K3VO4 (potassium orthovanadate) (I-42m), under an applied pressure of 4 GPa by PET-OMat-S (machine-learned potential) → volume 19.1 Å³ per atom; vs observed: K3VO4 (I-42m) at ambient pressure: volume = 17.82 Å³/atom (diffraction)
zirconium niobium hafnium silicide ZrNbHf2Si4 (Pmmm) by PBEsol → density 8.116 g/cm³, mean distance to the nearest neighbour 2.668 Å, lattice constant a 3.778 Å, lattice constant b 4.652 Å, lattice constant c 7.606 Å, mean distance from the Hf site to its first shell of neighbours 2.848 Å
ruthenium silicide Ru2Si (Pnma), +2% biaxial strain parallel to (100) by r²SCAN → volume 13.3 Å³ per atom
tin zinc sulfide SnZnS2 (Pm), -3% biaxial strain parallel to (010) by LDA → volume 22.1 Å³ per atom
Sn2GeSe6, atomically thin sheet by LDA → mean in-plane Young's modulus of the sheet 71.65 N/m
CoZrN2Cl (F222), +2.4% biaxial strain parallel to (001) by PBEsol → longest distance from Co to its first shell of neighbours 1.774 Å, strain normal to the (001) plane -2.251 %
t-zirconia, -1% strain applied along the [001] axis by GW (G₀W₀@PBE) → calculated band gap 5.44 eV; vs observed: unstrained ZrO2 (tetragonal, P42/nmc): band gap = 5.8 eV
CdZnO2 (P3m1) by r²SCAN → calculated band gap 0.43 eV
YSc2Al3N6 (C2/m), +2% biaxial strain in the (001) plane by PBEsol → lowest optical phonon at the zone centre (negative if imaginary) -157.5 cm⁻¹, mean electronic relative permittivity 8.103, long-wavelength refractive index (mean over directions) 2.846
intermetallic TiMg (Pm-3m) by PBEsol (remark: without LO-TO splitting) → highest zone-center phonon 299 cm⁻¹
hafnium titanium nickel silicide HfTi2Ni2Si3 (Pm) by PET-OMat-S (machine-learned potential) → volume 14.7 Å³ per atom
lithium germanide Li7Ge2 (Cmmm) by rev-vdW-DF2 → density of states within about 0.4 eV of the Fermi level 0.162 states/eV per atom
neodymium zinc titanium oxide Nd2ZnTiO6 (P4/mmm), under an applied pressure of 5 GPa by MACE-MPA-0 (machine-learned potential) → volume 11.9 Å³ per atom
Co3Ge2Se2 (R-3m) by PET-OMat-S (machine-learned potential) → shear modulus (Hill average) 52.86 GPa, Young's modulus (Hill average) 133.9 GPa, elastic constant C11 166.1 GPa, elastic constant C12 58.13 GPa, elastic constant C13 63.92 GPa, elastic constant C33 155.0 GPa
scandium aluminum nitride Sc5AlN6 (C2/m), -1% strain applied along the [100] axis by PBE → longest distance from N to its first shell of neighbours 2.268 Å, mean transverse strain 0.186 %
rock-salt ErSb (Fm-3m), +1% biaxial strain in the (111) plane by SevenNet-l3i5 (machine-learned potential) → volume 29.4 Å³ per atom; vs observed: unstrained ErSb (Fm-3m): volume = 28.46 Å³/atom (diffraction)